Calculated properties

Compound & Symmetry & Case & Functional & Result & experiment \\
\hline
rhombohedral intermetallic Rb2KCu3Bi2 & R-3m & - & vdW-DF3-opt2 & formation energy -0.09 eV/atom & - \\
trigonal Hg3Zn3S4Se2 & P3m1 & uniaxial strain ε = +1.5% along [11-20] & Stillinger-Weber (force field) & energy relative to the unstrained cell 1.243 meV/atom; uniaxial stress, positive in tension 1.161 GPa & - \\
SrAuO2 & Cmmm & - & PBEsol & volume 15.3 Å³/atom & - \\
tetragonal intermetallic MnCoAl & I4mm & - & PBEsol & elastic constant C12 80.61 GPa; elastic constant C13 143.6 GPa; elastic constant C33 209.0 GPa; elastic constant C44 140.7 GPa; largest spin moment on one atom 1.994 μB; Poisson's ratio (Hill average) 0.264 & - \\
tetragonal intermetallic Cr2NiAg & P4/mmm & - & r2SCAN & magnetic moment 0.00 μB/atom & - \\
tetragonal SrCaF4 (strontium calcium fluoride) & P4/mmm & -3% (001) biaxial strain & HSE06 & computed band gap 9.08 eV & - \\
LiLuO2 & I41/amd & +0.75% biaxial strain in the (110) plane & r2SCAN & volume 12.0 Å³/atom & - \\
trigonal Ti2Pt3S4Se6 & P3m1 & P = 8 GPa & rev-vdW-DF2 & density of states within about 0.4 eV of the Fermi level 0.399 states/eV per atom & - \\
tetragonal intermetallic Sc3Co2Ga & P4/mmm & AFM, alternating (110) planes & r2SCAN & magnetic moment 0.00 μB/atom & - \\
Cd2BO3F & R-3c & - & PET-OMat-S (machine-learned potential) & bulk modulus 62 GPa & - \\
monoclinic AgCd2GaSe4 (silver cadmium gallium selenide) & Cm & +2% (010) biaxial strain & PBEsol & volume 26.8 Å³/atom & - \\
trigonal intermetallic InCu5 & P-3m1 & - & MACE-MPA-0 (machine-learned potential) & volume 14.3 Å³/atom & - \\
monoclinic PtNb2Se6 (platinum niobium selenide) & C2/m & P = 2 GPa & rev-vdW-DF2 & volume 21.0 Å³/atom & - \\
Ba2CdS3 & Pnma & +5.4% shear strain between [100] and [001] & HSE06@PBE & computed smallest direct gap 2.992 eV & - \\
rhombohedral Bi2Se3 (bismuth selenide) & R-3m & P = 2 GPa & PET-MAD-S 1.6 (machine-learned potential) & volume 26.5 Å³/atom & Bi2Se3 (R-3m) at ambient pressure: volume = 28.38 Å³/atom (diffraction) \\
Mn2IrNi3Ga2 & P-4m2 & - & mBEEF & density of states within about 0.2 eV of the Fermi level 0.355 states/eV per atom; spin polarisation near the Fermi level -7.18 %; largest spin moment on one atom 3.767 μB & - \\